First-principles data

cubic SrRuO3 / PBEsol / net moment: 0.30 μB per atom [lab value: SrRuO3 (orthorhombic distorted perovskite (GdFeO3 type), Pnma): saturation moment per atom = 0.28 μB (high-field magnetization)]